We ran GGA-PBEsol on Ti12Al7Si17 in Amm2 and found that its ρ_calc is 3.98 g cm⁻³, its energy above the convex hull of competing phases is 12 meV per atom and its DOS at the Fermi level is 0.39 per eV per atom.
We ran r²SCAN+rVV10 on FInO in P63mc and found that its heat of formation is -2.2 eV per atom.
When Cu16Ge6NiZn (100) in Pm (no spin) is calculated with r²SCAN, the E_surf is 1.1 J/m^2.
We ran HSE06+D3 on AsP3S6 in Pc and found that its net magnetic moment μ is 0.0 Bohr magnetons per atom.
When the (101) surface of Hf2Nb3Al2Si2 in Pnma is calculated with RPBE (remark: on (101), C next to Hf, H to Hf and Nb), the dissociative adsorption barrier of gas-phase CH4 (RPBE) is 0.66 eV and the CH4 dissociation TS energy (RPBE) is 0.66 eV.
We ran HSE on defect chalcopyrite Ga2Se4Zn and found that its theoretical direct band gap is 2.57 eV and its theoretical energy gap including spin-orbit interaction is 2.42 eV. Experiment gives it a band gap of 2.47 eV (powder, 295 K, diffuse reflectance).
We ran r²SCAN+rVV10 on Ca2GeSe4 in Pnma and found that its heat of formation is -1.4 eV per atom.
We ran r²SCAN on Al2Tc in I4/mmm and found that its atomic volume is 14 Å³/atom.
When BCLi in Cmce is calculated with r²SCAN, the net magnetic moment μ is 0.0 Bohr magnetons per atom.
We ran r²SCAN on Al23GdGeO48Si5 (001) in P1 and found that its E_surf is 1.2 J/m^2.
We ran r²SCAN on LiTlZnO3 in C2221 and found that its r2SCAN high-frequency relative permittivity is 5.59.
When AlCaPd4 (221) in Cmmm is calculated with r²SCAN, the E_surf is 1.4 J/m^2.
When CuHg2Ti2 in I4/mmm is calculated with r²SCAN+rVV10, the heat of formation is -0.1 eV per atom.
We ran r²SCAN on AlCd2O6Ta in R3 and found that its ρ_calc is 7.43 g cm⁻³, its energy above the convex hull of competing phases is 25 meV per atom and its cohesion energy is 5.50 eV per atom.
When CrPt4Ga2 in Ibam is calculated with r²SCAN, the maximum atomic magnetic moment μ_max is 3.21 μB, the μ_0M_s is 0.00 T, the magnitude of the spin polarization at the Fermi level is 0.00 % and the ferromagnetic stabilization energy relative to the lowest competing magnetic order is -177.9 meV per magnetic atom.
We ran r²SCAN+rVV10 on Ge6SiSn in R3m and found that its shear modulus μ is 50 GPa and its elastic modulus (E) is 121 GPa.
We ran r²SCAN on a neutral N vacancy in FeTiN2 in P4/mmm (N-rich) and found that its formation energy E_f is 1.0 eV.
When O8V3Zn in C2/m is calculated with r²SCAN+U, the shear modulus μ is 44 GPa and the elastic modulus (E) is 117 GPa.
We ran r²SCAN+rVV10 on Ba4Sr3LaO8 in I4/mmm and found that its bulk modulus B is 90 GPa.
When Al7O48RuSi16 in P1 is calculated with HSE, the theoretical electronic band gap is 3.1 eV.
We ran r²SCAN on CPbSc2 (10-11) in P63/mmc and found that its E_surf is 1.4 J/m^2.
When O16RbSc3Ta2W2 (001) in C2/m is calculated with HSE06, as a correction to r²SCAN, the HSE06 electron affinity is 3.03 eV and the ionization energy of the lowest-energy surface (HSE06) is 7.48 eV.
When AlBeCuHgTe4 in I-4 is calculated with r²SCAN+rVV10, the heat of formation is -0.3 eV per atom.
We ran GGA-PBEsol on Al2Ca3Hf7Te5Y2 in I4/mmm and found that its heat of formation is -0.9 eV per atom.